Formula & Symmetry & Case & experiment & Theory & Remark & Result \\
\hline
WVO$_{4}$ & P-6m2 & - & - & PBE & doubtful: the run may have ended in a false, metastable or unconverged electronic or spin state & density of states within about 0.4 eV of the Fermi level 0.348 states/eV per atom; largest spin moment on one atom 0.000 μB \\
Ta3Se4S2 & - & sheet & - & revPBE & - & density of states within about 0.4 eV of the Fermi level 0.443 states/eV per atom \\
PdPtAs$_{4}$ & P2$_{1}$/c & - & - & PBEsol & - & density of states within about 0.4 eV of the Fermi level 0.146 states/eV per atom; energy of mixing from PtAs2 and PdAs2 in the Pa-3 structure 0.969 meV/atom \\
rhombohedral Sb & R-3m & - & - & r2SCAN & - & density of states within about 0.4 eV of the Fermi level 0.204 states/eV per atom \\
Fe$_{2}$CoPd & P4/mmm & substitutional Cu impurity at the Co site, 25% Cu & - & r2SCAN & - & density of states within about 0.4 eV of the Fermi level 0.600 states/eV per atom; spin polarisation near the Fermi level -55.95 %; net spin moment of the cell 30.9 μB; largest spin moment on one atom 3.142 μB \\
NbWMo$_{2}$Se$_{8}$ & P-6m2 & substitutional S impurity at the Se site (site 4 of 4), 1 in 24 & - & LDA & - & density of states within about 0.4 eV of the Fermi level 0.236 states/eV per atom \\
CoNi$_{3}$B$_{2}$ & Fmm2 & - & - & LDA (VWN) & - & density of states within about 0.4 eV of the Fermi level 0.817 states/eV per atom; spin polarisation near the Fermi level -5.66 %; largest spin moment on one atom 0.216 μB \\
Sr$_{2}$TiNbO$_{6}$ & Fm-3m & - & - & PBE & - & density of states within about 0.4 eV of the Fermi level 0.205 states/eV per atom \\
Cu2OSe & P-4m2 & under -1.6% of biaxial strain in the (001) plane (on the ordered crystal's own axes) & - & SCAN & - & density of states within about 0.4 eV of the Fermi level 0.402 states/eV per atom \\
Hf$_{2}$CO & R-3m & - & - & LAK & - & density of states within about 0.4 eV of the Fermi level 0.251 states/eV per atom \\
TaN & P-62m & neutral N vacancy defect, 36-atom cell & - & rev-vdW-DF2 & - & density of states within about 0.4 eV of the Fermi level 0.186 states/eV per atom \\
ThFe$_{4}$Al$_{8}$ & C2/m & - & ThFe4Al8 (I4/mmm): ordered moment = 1 μB (powder, for Fe, 1.5 K, neutron diffraction) & PBEsol & doubtful: it relaxed to a cell whose proportions differ from the given one's by over 8% & density of states within about 0.4 eV of the Fermi level 0.578 states/eV per atom; spin polarisation near the Fermi level -28.44 %; largest spin moment on one atom 1.384 μB \\
eta-AuSn$_{4}$ & Ccce & substitutional Ag impurity at the Au site, 16.7% Ag & - & r2SCAN+rVV10 & - & density of states within about 0.4 eV of the Fermi level 0.368 states/eV per atom \\
B2 SrCd & - & substitutional K impurity at the Sr site, 1 in 16 & - & PBEsol & - & density of states within about 0.4 eV of the Fermi level 0.727 states/eV per atom \\
Si4CGe3 & Amm2 & - & - & GFN1-xTB (tight binding) & - & density of states within about 0.4 eV of the Fermi level 0.192 states/eV per atom \\
Ti2TaAl5 & P4/mmm & W substituting for Ta, 1 in 4 & - & PBEsol & - & density of states within about 0.4 eV of the Fermi level 0.518 states/eV per atom \\